Computed values

Calculations on ScMnPt2 (space group #123) with r2SCAN yield an a-axis lattice constant of 4.119 Å and a c-axis length of 3.742 Å.

Calculations on SrMgBiI (space group #166) with SevenNet-0+D3(BJ) (machine-learned potential) yield an E_f of -1.10 eV atom⁻¹.

Calculations on Au4Ag3Cd2 (space group #12) with SevenNet-l3i5 (machine-learned potential) yield a Debye temperature (elastic) of 118.0 K.

Calculations on the chalcopyrite AgGaS2 (110) surface (8.0 Å film) with HSE06@PBE yield a theoretical E_gap of 2.87 eV. Experiment gives bulk AgGaS2 (I-42d) a band gap of 2.65 eV.

With r2SCAN, we obtain for the PtGeS (010) surface (space group #29) (11.8 Å film) a valence band maximum below the vacuum level of 5.51 eV.

With PBEsol, we obtain for InGa6N4Sb3 (space group #8) an E_f of -0.05 eV atom⁻¹.

With OFR2, we obtain for marcasite-type RuN2 an average DOS within approximately ±0.4 eV of the Fermi level of 0.467 states/eV per atom.

With PBEsol0, we obtain for stannite-type Cu2HgSiTe4 a theoretical largest energy gap near the Fermi level of 1.660 eV and a theoretical highest occupied to lowest unoccupied eigenvalue gap of 1.660 eV.

With PBEsol, we obtain for the Au3In4Sb2 (010) surface (space group #71) (4.7 Å film) an electron work function of 4.45 eV.

With r2SCAN, we obtain for v_P^× (site 2 of 3) in ordered InP0.5As0.5 (space group #25) (32-atom cell) (remark: doubtful: the moment doesn't fit the electron count, so bands are partly filled on this k-mesh) a net spin magnetic moment per cell of 0.778 μB and a maximum spin magnetic moment on a single atom of 0.103 μB.

Calculations on In7P6As (space group R3m) with HSE06 yield a theoretical largest energy gap near the Fermi level of 1.146 eV and a theoretical highest occupied to lowest unoccupied eigenvalue gap of 1.146 eV.

With PBEsol, we obtain for the K2BaCd2Te4 (010) surface (space group #12) (4.6 Å film) an electron affinity (EA) of 2.72 eV.

Calculations on v_As^× (site 6 of 6) in Ga7As6Sb (space group #8) (42-atom cell, from the pure elements) with r2SCAN yield a formation energy E_f of 3.68 eV.

Calculations on LaNb2Al4 (space group #139) with r²SCAN+SOC yield a theoretical E_gap of 0.00 eV.

With PBEsol+DMFT, we obtain for trirutile-type NiTa2O6 a highest long-lived on-site d-electron moment in the paramagnetic (PM) phase of 1.865 μB and a max. d-shell μ_inst of 1.905 μB.

With N12-SX, we obtain for AgCuAsO4 (space group #82) a maximum spin magnetic moment on a single atom of 0.759 μB.